Calculated properties

compound; symmetry; system; method; remark; result; measured
trigonal ordered Ga0.5Al0.5N; P3m1; -3.6% biaxial strain in the (0001) plane; PET-OMat-S (machine-learned potential); -; volume 10.6 Å^3/atom; -
hexagonal MoSSe; P-6m2; +3% uniaxial strain along [11-20]; HSE06@PBE; -; theoretical smallest direct gap 1.267 eV; -
alpha-aluminum(III) oxide; -; -; TPSS; -; theoretical band gap Eg 6.45 eV; band gap = 8.8 eV (α, 300 K)
HgCl2; -; sheet; DFT-PBE; -; ionization potential (IP) 7.73 eV; -
PtPdNi2Si4; Pm; -; SevenNet-0 (machine-learned potential); doubtful: it relaxed to a cell whose proportions differ from the given one's by over 8%; formation energy -0.54 eV per atom; -
orthorhombic ReTeMoO9; Amm2; -; AM05; doubtful: it includes the strain energy of another functional's geometry; formation energy -1.33 eV per atom; -
tetragonal Sr2HfRuO6; P4/mmm; -; MACE-MPA-0 (machine-learned potential); -; volume 13.5 Å^3/atom; -
Sc2InGaN4; P21/m; -2.4% biaxial strain in the (001) plane; DFT-r2SCAN; -; theoretical band gap Eg 1.68 eV; -
ilmenite-type sodium metabismuthate; -; -; DFT (LDA); -; formation energy -1.24 eV per atom; -
hexagonal ordered Ge1.5Si1.5N4; P-6; -; HSE06@PBE; -; theoretical band gap Eg 4.74 eV; -
t-hafnium(IV) oxide; -; -; SCAN; doubtful; hole effective mass mh* harmonically averaged over directions 1.691 m_e; -
hexagonal ordered Ge0.5Si0.5O2; P63mc; -; DFT-PBEsol; doubtful: it includes the strain energy of another functional's geometry; formation energy -2.10 eV per atom; -
monoclinic ScRh6C2S2; Pm; on the lattice of ScRh6C2Se2; DFT-PBEsol; -; electronic DOS in a window of about ±0.4 eV centered on the Fermi energy 0.603 states/eV per atom; -
orthorhombic TiGeO4; Pmmm; +1% uniaxial strain along [100]; PET-MAD-S 1.6 (machine-learned potential); -; volume 9.9 Å^3/atom; -
orthorhombic GeS; Pnma; -; rev-vdW-DF2; -; theoretical smallest direct gap 1.172 eV; smallest direct gap = 1.6 eV (single crystal, room-temperature absorption)
tetragonal tantalum diarsenide; I4/mmm; -; vdW-DF-C09; -; electronic DOS in a window of about ±0.2 eV centered on the Fermi energy 0.456 states/eV per atom; -